[optB88-vdW] La₂Sb (#129): theoretical band-gap energy = 0.0 eV; vs experimental value: La2Sb (I4/mmm): band gap 0 eV (a metal, no gap)
[BEEF-vdW] K3EuBi2S6 (C2/m): theoretical band-gap energy = 0.0 eV
[HSE] Zn₂MgTe₃ (#36): theoretical band-gap energy = 2.7 eV
[GGA-PBEsol] MgRhF6 (R-3): theoretical band-gap energy = 0.0 eV